Calculated properties

Q: What does PBEsol give for Ti2Cu4Ni2B [I4/mmm]?
A: The volume is 12 Å³ per atom.

Task: estimate the optPBE-vdW result for LuH2Cl [R-3m].
Answer: volume 14 Å³ per atom

Experimentally, unstrained InAs (F-43m) has a volume of 27.79 Å³/atom (diffraction).
Q: What does PET-MAD-S 1.6 (machine-learned potential) give for rock-salt InAs [Fm-3m] (-3% uniaxial strain along [110])?
A: The volume is 23 Å³ per atom.

Task: estimate the HSE12 result for CuGeP2 [I-42d] (+2% (001) biaxial strain).
Answer: volume 19 Å³ per atom

Task: estimate the PBEsol result for Ni4InSb [C2/m].
Answer: volume 13 Å³ per atom

Task: estimate the HSEsol result for ordered Mg0.5Zn0.5S [Cm].
Answer: volume 21 Å³ per atom

Q: What does PBEsol give for CaRhNiSi2 [I-4m2]?
A: The volume is 16 Å³ per atom.

Q: What does HSE06 give for Rb2LiRhBr6 [P-3m1]?
A: The volume is 31 Å³ per atom.

Q: What does r²SCAN give for YGa4AlAs6 [P3m1]?
A: The volume is 24 Å³ per atom.

Q: What does r²SCAN give for BeMg4S5 [I-4m2]?
A: The volume is 21 Å³ per atom.

Task: estimate the optB88-vdW result for VRhZn [P4/nmm].
Answer: volume 14 Å³ per atom

Task: estimate the PBEsol result for ordered Sn0.25Ge0.75S2 [P1].
Answer: volume 25 Å³ per atom

Task: estimate the HSE06 result for Pb2IrBiO6 [R-3].
Answer: volume 14 Å³ per atom

Task: estimate the WC result for Mg2Zn2S3Te [P3m1].
Answer: volume 24 Å³ per atom

Task: estimate the PBEsol result for ordered Zr0.5Ti0.5MoSi2 [Pm].
Answer: volume 15 Å³ per atom

Q: What does TM give for Pt5Au [P4/mmm]?
A: The volume is 15 Å³ per atom.

When unstrained SrAg5 (P6/mmm) is measured, the volume is 21.29 Å³/atom (diffraction).
Q: What does PBEsol give for SrAg5 [P6/mmm] (+1.5% biaxial strain in the (11-20) plane)?
A: The volume is 21 Å³ per atom.

Q: What does SOGGA give for ordered AlP0.6As0.4 [I-4m2]?
A: The volume is 21 Å³ per atom.

Task: estimate the LDA result for Li2MgGeTe4 [I-4] (+2% biaxial strain in the (001) plane).
Answer: volume 30 Å³ per atom

Q: What does r²SCAN give for ordered In0.5Al0.5P [P3m1] (at p = 2 GPa)?
A: The volume is 22 Å³ per atom.

Task: estimate the PET-OMAD-S (machine-learned potential) result for SrMg3O4 [Cmmm].
Answer: volume 11 Å³ per atom

Task: estimate the HSE06 result for Au2Ag8InSn [Cm].
Answer: volume 19 Å³ per atom

Task: estimate the r²SCAN result for HfS [I41md].
Answer: volume 17 Å³ per atom

Q: What does PBEsol give for Sc2ZrS4 [Cmmm]?
A: The volume is 19 Å³ per atom.